Formula  Space group  Case  Theory  Remark  Net magnetic moment [μB/atom]  expt.
CdCu3O4  P3m1  -  DFT (PBE)  -  0.15  -
tetragonal Ba₂MnFeO₆  P4/mmm  -  DFT (PBEsol)  -  0.67  -
ErNi2B2C  I4/mmm  -  DFT (PBEsol)  -  0.42  saturation moment per atom = 0.055 μB (weak ferromagnetic component, superconducting state)
trigonal Co₃Ni₂Ag  P3̄m1  -  rev-vdW-DF2  -  1.01  -
hexagonal iron selenide  -  -  r2SCAN meta-GGA  -  1.52  -
tetragonal CrCuTe₂  P4/mmm  -  DFT (PBEsol)  -  0.90  -
monoclinic Ta₄VCr₂N₇  C2/m  -  HSE06 hybrid DFT  -  0.46  -
hexagonal MoReS₂Se₂  P6̄m2  -  HSE06 hybrid DFT  -  0.14  -
cubic Mn₃AlC  Pm3̄m  ↑↓↑↓ spin stacking of (111) planes  DFT (PBEsol)  -  0.00  Mn3AlC (Pm-3m): saturation moment per atom = 0.726 μB (powder, 77 K, Faraday balance)
tetragonal ScTaFeCo  P4mm  -  DFT (PBEsol)  -  0.25  -
Bi2RuAlO6  Pmm2  on the lattice of Bi2RuFeO6  DFT (PBE)  -  0.04  -
tetragonal VTaO₄  P4̄m2  -  HSE06 hybrid DFT  -  0.33  -
hexagonal Ni₃Cu₂SnO₈  P6₃mc  -  PBE+U  -  0.14  -
orthorhombic MgCrPBr  Pmm2  -  LDA (VWN)  -  1.00  -
orthorhombic FeOF (iron oxyfluoride)  Pmn2₁  (001) biaxial strain, ε = -1.2%  r2SCAN meta-GGA  -  0.00  -
cubic Sr₂TiFeO₆  Fm3̄m  uniaxially strained by +3% along [110], zero transverse strain  vdW-DF2  doubtful  0.39  -
hexagonal Mn₃Sn  P6₃/mmc  -  r²SCAN+rVV10  -  2.08  -
tetragonal FeO (iron(II) oxide)  P4₂/mmc  cell parameters taken from CuO  DFT (PBE)  -  1.34  -
orthorhombic ZnMnTe₂  Pmmm  (010) biaxial strain, ε = +1.5%  optB88-vdW  -  0.00  -
tetragonal Ba₂ZrRuO₆  P4/mmm  cell parameters taken from Sr₂ZrRuO₆  r²SCAN+rVV10  -  0.21  -
NbRuO4  Cmmm  -  PBE+U  -  0.16  -
orthorhombic Fe₃NiO₄  Pmmm  (001) biaxial strain, ε = -2%  DFT-LDA  doubtful  1.67  -
cubic lanthanum chromite  -  -  AM05  not the ground state  0.60  -
VBrCl  Cm  -0.5% uniaxial strain along [100]  optB88-vdW  -  0.00  -
TiCoIrAl  P4mm  -  DFT (PBEsol)  -  0.23  -
orthorhombic Cr₂ZrTiN₄  Pmm2  -  rSCAN  doubtful  0.54  -
rhombohedral CoNi₂Cu  R3m  -  r²SCAN+rVV10  -  0.77  -
orthorhombic FeNiBi₂  Cmmm  +2.4% [100] uniaxial strain  DFT-LDA  -  0.61  -
orthorhombic HfNbTiO₆  Imm2  -  DFT (PBEsol)  -  0.02  -
tetragonal ZrRu₂N₃  I4/mmm  cell parameters taken from ZrNb₂N₃  optB88-vdW  -  0.22  -
CuCrC2O6  R-3  -  PBE+U  -  0.30  -
ThCo2Sn2  P4/nmm  spins alternating (110) planes  rVV10  -  0.12  -